Calculated properties

We ran DFT-PBE on NbAl2 (P6422) (at 4.5 GPa) and found that its volume is 16.4 Å³ per atom.
When GaScCu₂O₄ (P3̄m1, No. 164) is calculated with DFT-r2SCAN, the volume is 11.8 Å³ per atom.
When In₃YN₄ (Cmmm, No. 65) is calculated with DFT-PBE, the volume is 13.5 Å³ per atom.
When K2PdF4 (I4/mmm) is calculated with MACE-MPA-0 (machine-learned potential), the volume is 17.8 Å³ per atom.
When Al₂NP (R3m, No. 160) ((112̄0) biaxial strain, ε = +2%) is calculated with PET-OMat-S+D3(BJ) (machine-learned potential), the volume is 15.2 Å³ per atom.
When ordered W₀.₅Mo₀.₅SeTe (P6̄m2, No. 187) ((0001) biaxial strain, ε = -1.2%) is calculated with MACE-MPA-0+D3(BJ) (machine-learned potential), the volume is 22.0 Å³ per atom.
We ran DFT-PBE on SrRbI₃ (Pnma, No. 62) and found that its volume is 47.5 Å³ per atom.
We ran DFT-PBEsol on SiZrO₄ (Cmmm, No. 65) and found that its volume is 10.3 Å³ per atom. Measurements on SiZrO4 (I41/amd) find a volume of 10.94 Å³/atom (diffraction).
We ran SCAN on Pb5C3Ge2 (P3m1) and found that its volume is 23.8 Å³ per atom.
We ran PBE+U on MnCs₂Se₂O₆ (R3̄m, No. 166) and found that its volume is 19.0 Å³ per atom.
We ran DFT-PBEsol on Te₂PbO₆ (P2₁/c, No. 14) (remark: doubtful) and found that its volume is 16.1 Å³ per atom.
We ran DFT-PBE on rock-salt ZrC (Fm3̄m, No. 225) and found that its volume is 13.1 Å³ per atom. Experiment gives it a volume of 12.98 Å³/atom (298 K, diffraction).